First-principles data

| Crystal | Space group | Case | Theory | Remark | Result | experiment |
|---|---|---|---|---|---|---|
| monoclinic C7F5N | Pc, No. 7 | - | r2SCAN+D3(BJ) | - | calculated smallest direct gap 3.959 eV | - |
| Ru2RhNi2Ga5 | R-3m | -1% uniaxial strain along [0001] | DFT-PBEsol | - | density of states within about 0.2 eV of the Fermi level 0.418 states/eV per atom; energy relative to the unstrained cell 1.074 meV/atom; uniaxial stress, positive in tension -2.520 GPa | - |
| MgAg2SiTe4 | I-42m | -1.5% uniaxial strain along [110], other dimensions held | N12 | - | hole mass (harmonic mean over directions) 0.244 m_e; energy relative to the unstrained cell 1.625 meV/atom; uniaxial stress, positive in tension -1.019 GPa | - |
| rhombohedral VPbO2 | R-3m, No. 166 | ferromagnetic alignment | hybrid DFT (HSE06) | - | net moment 0.47 μB per atom | - |
| W3Pt | Pm-3n | -1% biaxial strain in the (001) plane | DFT-PBEsol | - | density of states within about 0.2 eV of the Fermi level 0.877 states/eV per atom; energy relative to the unstrained cell 6.973 meV/atom; mean in-plane stress, positive in tension -7.276 GPa | - |
| RuFe3Cd4 | P4/mmm | - | DFT (LDA) | doubtful: it includes the strain energy of another functional's geometry | energy of formation 0.47 eV per atom | - |
| triclinic CuWO4 | P-1 | +2% uniaxial strain along [001] | DFT-PBEsol | - | volume 11.2 Å³ per atom | unstrained CuWO4 (P-1): volume = 11.10 Å³/atom (diffraction) |
| PbMoO4 | I41/amd | - | DFT-PBEsol | - | elastic constant C13 49.96 GPa; elastic constant C33 148.7 GPa; elastic constant C44 15.70 GPa; Poisson's ratio (Hill average) 0.381; longitudinal speed of sound in a polycrystal 3.931 km/s; transverse speed of sound in a polycrystal 1.726 km/s | PbMoO4 (I41/a): Poisson's ratio = 0.342 (298 K, Hill average from single-crystal elastic constants, ultrasonic pulse), longitudinal speed of sound = 3630 m/s, transverse speed of sound = 1.876 km/s (298 K, Hill average from single-crystal elastic constants, ultrasonic pulse) |
| rhombohedral Mn2Fe3Pt3 | R3m, No. 160 | - | DFT (r2SCAN) | - | density of states within about 0.4 eV of the Fermi level 0.609 states/eV per atom; largest spin moment on one atom 3.783 μB | - |
| cubic NiAl2 | Fm-3m, No. 225 | - | DFT (LDA) | - | bulk modulus 127 GPa | - |
| monoclinic Na2LiBi3ZrS8 | C2/m, No. 12 | - | PET-OMat-S (machine-learned potential) | without LO-TO splitting | top optical phonon 290 cm⁻¹ | - |
| monoclinic H8Co3P2O12 | P21/c, No. 14 | - | DFT-PBEsol | - | volume 8.5 Å³ per atom | - |